Computed values

With DFT (PBEsol), we obtain for an Al2NP(11-20) slab (space group R3m, #160) (slab thickness = 3.4 Å) an electron affinity χ of 3.11 eV.

With HSE06@PBE, we obtain for a sphalerite zinc selenide(110) slab (slab thickness = 8.0 Å) an electron affinity χ of 3.51 eV. Experiment gives it an electron affinity of 4.12 eV ((110) face, photoemission ionisation energy minus band gap).

With MS2, we obtain for an atomically thin sheet of ordered AlSe0.5S0.5 (space group R3m, #160) (number of layers: 3) an electron affinity χ of 4.09 eV.

Calculations on a SnGe2S3(11-20) slab (space group P3m1, #156) (slab thickness = 3.8 Å) with LAK yield an electron affinity χ of 3.64 eV.

With DFT (PBE), we obtain for a gamma-TaNO(001) slab (slab thickness = 6.4 Å) an electron affinity χ of 4.07 eV.

With rVV10, we obtain for a cubic germanium telluride(100) slab (space group Fm-3m, #225) (slab thickness = 6.0 Å) (remark: doubtful: the cells may differ in a second way, such as a distortion that only some of them made, so their differences needn't come from the stated change) an electron affinity χ of 3.47 eV. Measurements on GeTe (R3m) find an electron affinity of 4.2 eV (2e+20 carriers per cm³, from Al-Al2O3-GeTe junction, tunnelling).

Calculations on an atomically thin sheet of 4H-tin disulfide (1L nanosheet) with DFT (PBE) yield an electron affinity χ of 5.50 eV. As measured, SnS2 (P-3m1) has an electron affinity of 4.16 eV (single crystal, 300 K, slight surface contamination, possible band bending, XPS and IPES).

With DFT (PBEsol), we obtain for the (11-20) surface of Al2PAs (space group R3m) (9.9 Å film) an electron affinity χ of 4.74 eV.

With PBE0@PBE, we obtain for a sheet of Janus SnSSe (space group P3m1) (3 layers) (remark: doubtful) an electron affinity χ of 5.26 eV.

With DFT (PBE), we obtain for an Al4GeO8(001) slab (space group C2/m, #12) (slab thickness = 15.1 Å) an electron affinity χ of 4.62 eV.

With DFT (PBEsol), we obtain for a slab model of the (100) surface of HfO2 (hafnium oxide) (around 12 angstroms thick, outermost oxygen swapped out for selenium) an electron affinity χ of 5.01 eV.

With HSE06@PBE, we obtain for an ordered ZnSe0.5Te0.5(11-20) slab (space group P3m1, #156) (slab thickness = 6.2 Å) an electron affinity χ of 3.21 eV.

Calculations on an ordered In0.5Ga0.5P0.5As0.5(11-20) slab (space group R3m, #160) (slab thickness = 8.1 Å) with DFT (PBE) yield an electron affinity χ of 3.88 eV.

Calculations on an atomically thin sheet of SnSb2Te4 (space group R-3m, #166) (number of layers: 2) with HSEsol yield an electron affinity χ of 4.43 eV.

Calculations on a hexagonal lanthanum oxide(0001) slab (slab thickness = 6.2 Å) with PBE0@PBE yield an electron affinity χ of 1.00 eV. As measured, La2O3 (P-3m1) has an electron affinity of 1.9 eV.

Calculations on a 2H delafossite copper gallium oxide(10-10) slab (slab thickness = 7.6 Å) with B3LYP+D4 yield an electron affinity χ of 3.31 eV.